Computed values

At the DFT-LDA level, CO₂ in P4₂/mnm shows an elastic constant C33 of 26.75 GPa, an elastic constant C44 of 13.77 GPa and a Poisson's ratio (Hill average) of 0.291. In experiments on CO2 (Pa-3), the Poisson's ratio is 0.26 (80 K).
According to DFT (PBEsol), MgLi2SiTe4 in I-42m has an elastic constant C33 of 33.50 GPa, an elastic constant C44 of 9.99 GPa, a median energy of the optical transitions of 4.660 eV, a Poisson's ratio (Hill average) of 0.348, a longitudinal speed of sound in a polycrystal of 3.222 km/s and a transverse speed of sound in a polycrystal of 1.554 km/s.
At the r2SCAN meta-GGA level, CsRbCaFeH6 in P3m1 shows an elastic constant C33 of 79.21 GPa, an elastic constant C44 of 6.08 GPa, a Poisson's ratio (Hill average) of 0.238, a longitudinal speed of sound in a polycrystal of 3.270 km/s, a transverse speed of sound in a polycrystal of 1.918 km/s and an elastic Debye temperature of 239.2 K.
At the DFT (PBEsol) level, LiAgAl₂Se₄ in I4̄ (using the LiAgGa₂Se₄ cell parameters) shows an elastic constant C33 of 60.37 GPa, an elastic constant C44 of 25.05 GPa, a Poisson's ratio (Hill average) of 0.330, a longitudinal speed of sound in a polycrystal of 4.090 km/s, a transverse speed of sound in a polycrystal of 2.061 km/s and an elastic Debye temperature of 239.8 K.